DFT results

We ran PET-OMAD-S+D3(BJ) (machine-learned potential) on MgZnO₂ in R-3m and found that its volume is 9.3 Å³/atom.
When WSeTe in P63mc is calculated with PBE+D3(BJ), the volume is 21.8 Å³/atom.
We ran PBEsol+D3(BJ) on Na2O in Fm-3m and found that its volume is 13.4 Å³/atom. In the lab, it shows a volume of 14.25 Å³/atom (diffraction).
When Li₂ReCl₆ in R-3 is calculated with PBE+D3(BJ), the volume is 20.9 Å³/atom.
When Ni₂GeSi in P2₁/m is calculated with PBE, the volume is 13.0 Å³/atom.
When cesium hexachloroiridate in Fm-3m is calculated with PET-OMat-S (machine-learned potential), the volume is 32.5 Å³/atom.
When Mg₂SnSiN₄ in P2₁ is calculated with r2SCAN, the volume is 12.1 Å³/atom.
We ran r2SCAN on low cristobalite (silicon dioxide) and found that its volume is 14.3 Å³/atom. Measurements on it find a volume of 14.40 Å³/atom (338 K, diffraction).